According to DFT-PBEsol, InSbSeTe2 (Imm2, No. 44) (-1.2% biaxial strain in the (001) plane) has a lattice constant a of 4.210 Å, a length of lattice vector b of 5.982 Å, a unit-cell parameter c of 22.28 Å, a D_calc of 6.756 g/cm³, a mean distance to the closest neighbouring atom of 2.946 Å and a shortest In–neighbor distance in the first coordination shell of 2.954 Å. At the DFT-PBE level, Cs4HFBr2 (Cmmm) (-3.6% biaxial strain in the (010) plane) shows a lattice constant a of 11.35 Å, a length of lattice vector b of 12.83 Å, a unit-cell parameter c of 4.024 Å, a D_calc of 4.033 g/cm³, a mean distance to the closest neighbouring atom of 3.123 Å and a shortest Cs–neighbor distance in the first coordination shell of 2.883 Å. At the DFT-PBEsol level, InBN2 (P3m1, No. 156) (at 4 GPa) shows a lattice constant a of 3.011 Å, a unit-cell parameter c of 5.173 Å, a D_calc of 6.281 g/cm³, a mean distance to the closest neighbouring atom of 1.693 Å and an average distance from the In site to its 4 nearest neighbors of 2.066 Å. According to DFT-PBEsol, Fe3Co3Si2 (R3m, No. 160) has a lattice constant a of 3.933 Å, a unit-cell parameter c of 19.28 Å, a D_calc of 7.721 g/cm³, a mean distance to the closest neighbouring atom of 2.401 Å, a shortest Si–neighbor distance in the first coordination shell of 2.399 Å and a longest Si bond length in the first coordination shell of 2.422 Å. At the rev-vdW-DF2 level, LiSbO2 (P4mm, No. 99) (+1.6% uniaxial strain along [110]) shows a lattice constant a of 3.829 Å, a D_calc of 4.584 g/cm³, a mean distance to the closest neighbouring atom of 2.007 Å, a shortest Sb–neighbor distance in the first coordination shell of 2.117 Å, a longest Sb bond length in the first coordination shell of 2.117 Å and a mean transverse normal strain of -0.981 %. According to DFT-PBEsol, AlB2-type HfB2 (P6/mmm) (+0.8% biaxial strain in the (0001) plane) has a lattice constant a of 3.151 Å, a unit-cell parameter c of 3.434 Å, a D_calc of 11.25 g/cm³, a mean distance to the closest neighbouring atom of 2.047 Å, a shortest B–neighbor distance in the first coordination shell of 1.819 Å and a longest B bond length in the first coordination shell of 1.819 Å. In experiments on unstrained HfB2 (AlB2 type, P6/mmm), a = 3.142, c = 3.477 Å. In experiments on unstrained HfB2 (P6/mmm), the density is 11.19 g/cm³. According to DFT (r2SCAN), Pb2ZrTiO6 (P4/mmm, No. 123) (at 6 GPa) has a lattice constant a of 4.029 Å, a unit-cell parameter c of 7.979 Å, a D_calc of 8.325 g/cm³, a mean distance to the closest neighbouring atom of 2.129 Å, a shortest Pb–neighbor distance in the first coordination shell of 2.763 Å and a longest Pb bond length in the first coordination shell of 2.909 Å. According to DFT-PBE, TaTiO4 (Cmmm, No. 65) has a lattice constant a of 6.678 Å, a length of lattice vector b of 6.814 Å, a unit-cell parameter c of 3.022 Å, a D_calc of 7.071 g/cm³, a mean distance to the closest neighbouring atom of 2.018 Å and a shortest Ta–neighbor distance in the first coordination shell of 2.011 Å. At the DFT (r2SCAN) level, ZrTiO4 (Pmmm) (+2% uniaxial strain along [001]) shows a lattice constant a of 3.105 Å, a length of lattice vector b of 6.701 Å, a unit-cell parameter c of 6.864 Å, a D_calc of 4.724 g/cm³, a mean distance to the closest neighbouring atom of 2.015 Å and a shortest Zr–neighbor distance in the first coordination shell of 2.057 Å. When unstrained ZrTiO4 (orthorhombic, Pbcn) is measured, the density is 5.06 g/cm³. At the DFT-PBEsol level, HfTiV2O8 (C222, No. 21) (-0.5% biaxial strain in the (010) plane) shows a lattice constant a of 5.323 Å, a length of lattice vector b of 9.773 Å, a unit-cell parameter c of 5.329 Å, a D_calc of 5.466 g/cm³, a mean distance to the closest neighbouring atom of 1.910 Å and a shortest Hf–neighbor distance in the first coordination shell of 2.009 Å. At the DFT-PBEsol level, TaNbO5 (P2/m, No. 10) (-1.5% uniaxial strain along [010]) shows a lattice constant a of 5.615 Å, a length of lattice vector b of 3.505 Å, a unit-cell parameter c of 12.02 Å, a D_calc of 4.968 g/cm³, a mean distance to the closest neighbouring atom of 1.856 Å and a shortest O–neighbor distance in the first coordination shell of 1.806 Å. At the DFT-PBEsol level, HfSn2SiO8 (Cmmm, No. 65) (+3% biaxial strain in the (001) plane) shows a lattice constant a of 6.725 Å, a length of lattice vector b of 6.784 Å, a unit-cell parameter c of 6.076 Å, a D_calc of 6.853 g/cm³, a mean distance to the closest neighbouring atom of 1.936 Å and a shortest Sn–neighbor distance in the first coordination shell of 2.054 Å. At the PBE+U level, RbNiHfO4 (Imm2, No. 44) shows a lattice constant a of 6.061 Å, a length of lattice vector b of 9.103 Å and a unit-cell parameter c of 10.26 Å. At the DFT-PBEsol level, In3Al3N2P4 (P3m1, No. 156) shows a lattice constant a of 3.767 Å, a unit-cell parameter c of 18.81 Å, a D_calc of 4.147 g/cm³ and a mean distance to the closest neighbouring atom of 2.237 Å. At the DFT (LDA) level, Sr2MgWO6 (I4/m, No. 87) (-1% uniaxial strain along [001]) shows a lattice constant a of 5.514 Å, a unit-cell parameter c of 7.823 Å, a D_calc of 6.694 g/cm³, a mean distance to the closest neighbouring atom of 2.050 Å, a shortest O–neighbor distance in the first coordination shell of 1.909 Å and a longest O bond length in the first coordination shell of 2.032 Å. When unstrained Sr2MgWO6 (I4/m) is measured, a = 5.585, c = 7.946 Å (powder X-ray diffraction). According to DFT-PBEsol, NbV3O8 (Cm, No. 8) (spins ferromagnetic) has a lattice constant a of 12.03 Å, a length of lattice vector b of 3.775 Å, a unit-cell parameter c of 6.471 Å, a D_calc of 4.408 g/cm³, a mean distance to the closest neighbouring atom of 1.844 Å and a cell angle beta (conventional cell) of 106.6 deg.